Computed values

ideal beta-cristobalite germanium dioxide [Fd-3m, cubic], +2% biaxial strain in the (110) plane, other dimensions held; PET-OMat-S (machine-learned potential); energy relative to the unstrained cell 12.49 meV/atom; mean in-plane stress, positive in tension 4.519 GPa
BaO6SnSrZr [F-43m, cubic]; GGA-PBEsol; energy of formation -2.9 eV/atom
C15 HfMo2; MACE-MPA-0 (machine-learned potential); volume 18 Å³/atom; vs experiment: volume 17.93 Å³/atom (diffraction)
Ge2SSeSn2Te2 [Pm, monoclinic], -3% biaxial strain in the (001) plane; rev-vdW-DF2; lattice constant a 4.648 Å; lattice constant b 3.966 Å; lattice constant c 11.44 Å; density 5.895 g/cm³; mean distance to the nearest neighbour 2.676 Å; shortest distance from Sn to its first shell of neighbours 2.703 Å
Fe2InO6Y [R32, rhombohedral]; GGA-PBEsol; energy of formation -1.9 eV/atom
Al3BAs4 [P-43m]; SevenNet-l3i5 (machine-learned potential); energy of formation -0.3 eV/atom
CSW [C2/m, monoclinic], at 2.5 GPa; r2SCAN meta-GGA; longest distance from W to its first shell of neighbours 2.184 Å; change in volume -1.044 %
CaO6PbZr2 [Cmmm, orthorhombic]; GGA-PBE; transverse speed of sound in a polycrystal 3.621 km/s; elastic Debye temperature 497.8 K